First-principles data

Task: estimate the MACE-MPA-0 (machine-learned potential) result for SnCSiO6 (space group P2).
Answer: lowest optical phonon at the zone centre (negative if imaginary) -144.7 cm⁻¹

Task: estimate the vdW-DF-C09 result for TaRuBa2O6 (space group Fm-3m) (remark: without LO-TO splitting).
Answer: highest zone-center phonon frequency 788 cm⁻¹

Q: What does rigid-ion Morse (force field) give for TiMg2GeO6 (space group R3) (+1% (0001) biaxial strain)?
A: The volume is 10 Å³ per atom.

Q: What does PBEsol give for Ag3Cu4Al5 (space group Cmm2) (at 5 GPa)?
A: The volume is 14 Å³ per atom.

Measurements on Ag (Fm-3m) find a volume of 17.05 Å³/atom (293 K, diffraction).
Task: estimate the rev-vdW-DF2 result for Ag.
Answer: volume 17 Å³ per atom

Task: estimate the revTPSS result for Cu2CsI3 (space group Cmcm).
Answer: hole mass (harmonic mean over directions) 1.272 m_e

Task: estimate the r2SCAN result for ordered In0.5Al0.5P0.5Sb0.5 (space group P3m1) (-2.4% (10-10) biaxial strain).
Answer: lattice constant c 6.907 Å, density 4.625 g/cm³, mean distance to the nearest neighbour 2.526 Å, shortest distance from Al to its first shell of neighbours 2.479 Å, longest distance from Al to its first shell of neighbours 2.618 Å and strain normal to the (10-10) plane 1.813 %

Q: What does GW (G₀W₀@PBE) give for cubic PbTiO3 (space group Pm-3m)?
A: The theoretical smallest direct gap is 3.064 eV.

Task: estimate the SevenNet-0 (machine-learned potential) result for InLiO (space group P4/mmm).
Answer: bulk modulus 61 GPa

When MgO (Fm-3m) is measured, the volume is 9.31 Å³/atom (296 K, diffraction).
Task: estimate the rigid-ion Morse (force field) result for MgO.
Answer: volume 10 Å³ per atom

Q: What does MACE-MPA-0 (machine-learned potential) give for MnPt3O8 (space group C2/m) (+1.5% biaxial strain in the (001) plane, other dimensions held)?
A: The energy relative to the unstrained cell is 4.615 meV/atom and the mean in-plane stress, positive in tension is 4.080 GPa.

Q: What does GFN1-xTB (tight binding) give for SnSi5C6 (space group P3m1) (-2.4% (0001) biaxial strain)?
A: The volume is 11 Å³ per atom.

Q: What does PBE+D3(BJ) give for SnS2 (space group P63/mmc)?
A: The volume is 22 Å³ per atom.

Q: What does PBEsol give for Sn4AuPdSb4 (space group C222) (+1.2% [010] uniaxial strain)?
A: The lattice constant a is 6.409 Å, the lattice constant b is 11.93 Å, the lattice constant c is 6.497 Å, the density is 8.459 g/cm³, the mean distance to the nearest neighbour is 2.819 Å and the shortest distance from Au to its first shell of neighbours is 2.895 Å.

Q: What does LDA give for AlIn6P7 (space group I-4m2)?
A: The volume is 24 Å³ per atom.

Task: estimate the r2SCAN result for ordered Ga0.75Al0.25P0.75As0.25 (space group Cm) (+1% (001) biaxial strain) (remark: doubtful).
Answer: mean electron effective mass 0.14 electron masses

Task: estimate the rSCAN result for In2NP (space group P-6m2).
Answer: theoretical band gap 0.0 eV

Task: estimate the PW91 result for Ni2SiAl (space group P4/mmm) (at the lattice parameters of Ni2GaAl).
Answer: density of states within about 0.2 eV of the Fermi level 0.292 states/eV per atom, mean Fermi velocity 7.711 10⁵ m/s and largest spin moment on one atom 0.000 μB

Task: estimate the PBE result for H2InTiO4 (space group Pm) (at the lattice parameters of H2InCrO4).
Answer: density of states within about 0.2 eV of the Fermi level 0.370 states/eV per atom, spin polarisation near the Fermi level 96.24 % and largest spin moment on one atom 0.829 μB

Q: What does PBEsol+D3(BJ) give for Na2HCl (space group R-3m) (+1% (10-10) biaxial strain) (remark: without LO-TO splitting)?
A: The highest zone-center phonon frequency is 691 cm⁻¹.

Q: What does PBEsol give for PdCoGaAl (space group P4mm) (at 2 GPa)?
A: The density of states within about 0.2 eV of the Fermi level is 0.458 states/eV per atom, the mean Fermi velocity is 5.214 10⁵ m/s, the spin polarisation near the Fermi level is 12.68 % and the largest spin moment on one atom is 0.470 μB.

Task: estimate the PBE+U result for Au3RuEu10 (space group P63/mmc).
Answer: volume 33 Å³ per atom

Q: What does EAM (force field) give for Fe3Co10Pt (space group P3m1) (-2% biaxial strain in the (0001) plane)?
A: The energy relative to the unstrained cell is 9.607 meV/atom and the mean in-plane stress, positive in tension is -7.110 GPa.

Q: What does LDA give for MoNbAl6 (space group C2/m)?
A: The volume is 15 Å³ per atom.

Q: What does PBEsol give for WMnSb2 (space group P-3m1)?
A: The net magnetic moment is 0.9 μB per atom.

Task: estimate the PBEsol result for HfZr2TiO8 (space group C222) (C222 order with 50% unlike pairs).
Answer: formation energy -3.4 eV per atom

Task: estimate the PBEsol result for L12 Ni3Mn (space group Pm-3m).
Answer: formation energy -0.1 eV per atom

Q: What does rVV10 give for ordered W0.25Mo0.75Se0.5Te1.5 (space group P3m1) (-1.2% (0001) biaxial strain)?
A: The volume is 25 Å³ per atom.

Task: estimate the PBE result for WNb3O8 (space group C2/m) (+1.5% [010] uniaxial strain).
Answer: volume 12 Å³ per atom

Task: estimate the r2SCAN result for MoTiN2 (space group P63/mmc) (+1% (0001) biaxial strain).
Answer: theoretical band gap 0.0 eV

Experimentally, GaTe (C2/m) has a formation enthalpy of -78.8 kJ/mol (298 K, calorimetry).
Q: What does PBE give for epsilon-GaTe (remark: doubtful: it includes the strain energy of another functional's geometry)?
A: The formation energy is -0.4 eV per atom.

Q: What does PBE give for γ′-Fe4C (space group Pm-3m) (ISPIN = 1)?
A: The lattice constant a is 3.697 Å, the density is 7.739 g/cm³ and the mean distance to the nearest neighbour is 2.001 Å.